DFT results

BaAl<sub>2</sub>HfO<sub>6</sub> (barium aluminum hafnium oxide) in P4/mmm | HSE06@PBE | calculated VBM–CBM gap: 3.85 eV
ordered Si<sub>0.5</sub>Ge<sub>0.125</sub>Sn<sub>0.375</sub> in Cm, biaxially strained by +2.4% in the (001) plane | PBE | calculated VBM–CBM gap: 0.00 eV
ordered Mg<sub>0.4</sub>Cd<sub>0.6</sub>O in I-4m2, lattice fixed to that of Mg<sub>2</sub>Zn<sub>3</sub>O<sub>5</sub> | vdW-DF-cx | calculated VBM–CBM gap: 0.52 eV
NiPdSi<sub>2</sub> (nickel palladium silicide) in P2<sub>1</sub>/m | RPBE | calculated VBM–CBM gap: 0.00 eV
Cd3Zn3S5Se in P3m1 | HSE06@PBE | calculated VBM–CBM gap: 2.22 eV
AlB<sub>5</sub>N<sub>3</sub>As<sub>3</sub> in C2 | HSE06@PBE | calculated VBM–CBM gap: 1.62 eV
In2SeS in P63mc | PBEsol+D3 | calculated VBM–CBM gap: 0.50 eV
Cu<sub>2</sub>GaAlO<sub>4</sub> (copper gallium aluminum oxide) in P-3m1, biaxially strained by +1.2% in the (0001) plane | HSE06 | calculated VBM–CBM gap: 2.85 eV; vs experiment: unstrained CuAl0.5Ga0.5O2 (alloy, R-3m): band gap = 2.84 eV (optical absorption)